Simulation summary

crystal  symmetry  case  experimental value  method  remark  result
GeLi$_2$S$_4$Zn  Pmn2$_1$  -  GeLi2S4Zn (Pc): volume = 19.84 Å³/atom (296 K, diffraction)  HSE06  -  atomic volume 20.0 Å^3/atom
Cs$_2$Sc$_6$Se$_9$  P-31m  -  -  r2SCAN  -  density ρ 4.46 g/cm3; E$_{hull}$ (compound itself excluded from the hull) 4 meV/atom; atomisation energy per atom 4.74 eV per atom; density of states at the Fermi level 0.33 per eV per atom
ordered CaTe$_{0.5}$Se$_{0.5}$(11-28) slab  P6$_3$/mmc  -  -  r²SCAN+rVV10  -  γ$_{surf}$ 0.72 J/m2
Ni$_3$Se$_8$  R-3  -  -  r2SCAN  -  shear elastic modulus 41 GPa; Young's modulus 100 GPa
AgBa$_2$In$_3$  Cm  -  -  r2SCAN  -  atomic volume 31.7 Å^3/atom
Ga2Ti5O3  R3m  -  -  r2SCAN  -  atomic volume 13.2 Å^3/atom
AgCuO2  C2/m  -  -  r²SCAN+U+rVV10  -  magnetic moment per atom 0.00 Bohr magnetons per atom
Cs2PrTe2Br  No. 164  -  -  r²SCAN+rVV10  or more  hole effective mass in the heaviest direction 50 m_0
BeFe$_4$SiTiW(110) slab  I4$_1$md  spin polarisation off  -  r2SCAN  -  γ$_{surf}$ 3.22 J/m2
N$_3$Sc$_2$Ti$_3$  P6$_3$/mmc  -  -  r2SCAN  -  bulk elastic modulus 177 GPa
Ba3AlAs3  Cmce  -  -  HSE06  -  calculated band gap 1.25 eV
AlBiO$_6$Te  P-31c  -  -  HSEsol  -  calculated min. direct gap 4.10 eV; calculated E$_{gap}$ with SO coupling 3.33 eV; density ρ 6.98 g/cm3; E$_{hull}$ (compound itself excluded from the hull) -10 meV/atom
Sr4Al2Ge2S3  P-3m1  -  -  HSE06  -  calculated min. direct gap 0.62 eV; calculated E$_{gap}$ with SO coupling 0.37 eV
CuIn4SbF20  P-1  -  -  HSE06+D3  -  calculated band gap 3.19 eV
CuF$_8$Nb  P2$_1$/c  -  -  r²SCAN+rVV10  -  density ρ 3.82 g/cm3; E$_{hull}$ (compound itself excluded from the hull) 26 meV/atom; atomisation energy per atom 4.47 eV per atom
AgInLiO$_4$Sc  P2$_1$/m  -  -  r2SCAN  -  magnetic moment per atom 0.00 Bohr magnetons per atom
AuSbTa$_3$W$_2$  I4/mmm  -  -  r2SCAN  -  ΔH$_f$ -0.07 eV per atom
Ag$_3$Ge$_5$P$_6$  I-43m  -  -  r2SCAN  -  electronic contribution to the dielectric constant from r2SCAN 15.72
BCLa$_2$(101) slab  P2$_1$/m  -  -  r2SCAN  -  workfunction 2.74 eV
Ca$_6$Ga$_{17}$La$_6$O$_6$S$_{36}$Tl  P1  -  -  HSE06  -  ΔH$_f$ -1.58 eV per atom
KNbTe2  P21/m  (10-2) surface  -  r²SCAN+rVV10  -  γ$_{surf}$ 0.45 J/m2
Ag$_{16}$Mg$_7$PtSe$_{32}$Si$_8$  P-42m  -  -  HSEsol  -  calculated band gap 1.03 eV
Fe$_2$Ga$_5$Si  Pnnm  -  -  r2SCAN  -  shear elastic modulus 71 GPa; Young's modulus 179 GPa
Np4Te5  I4/m  -  -  r2SCAN  -  atomic volume 35.0 Å^3/atom
ordered Sn$_{0.2}$Si$_{0.8}$  I4$_1$/a  -  -  the study of doping limits (r²SCAN+rVV10, against HSE06's band edges)  -  p-type doping limit relative to the valence band maximum -1.17 eV; n-type dopability limit below the conduction-band minimum (CBM) -0.96 eV
Sb$_4$Sc$_5$Te  Immm  -  -  r²SCAN+rVV10  -  ΔH$_f$ -1.19 eV per atom
AlO$_2$Tl  Pna2$_1$  -  -  the study of doping limits (r²SCAN, against HSE06's band edges)  -  p-type doping limit relative to the valence band maximum 0.51 eV; n-type dopability limit below the conduction-band minimum (CBM) 1.30 eV
Al$_3$Li  P6$_3$/mmc  -  -  PBEsol  -  shear elastic modulus 34 GPa; Young's modulus 87 GPa
O$_6$Pd$_2$V  P4$_2$/mnm  -  -  r2SCAN  -  ΔH$_f$ -1.21 eV per atom
B$_7$Ga$_{24}$N$_{32}$Nb  P1  -  -  HSE06  the magnetic order is undecided  highest magnetic moment on any atom 0.73 μB
AuNb$_3$Pd$_2$Pt$_6$  C2/m  -  -  r2SCAN  -  bulk elastic modulus 235 GPa
Pb6S5  C2/m  -  -  r²SCAN+rVV10  -  ΔH$_f$ -0.51 eV per atom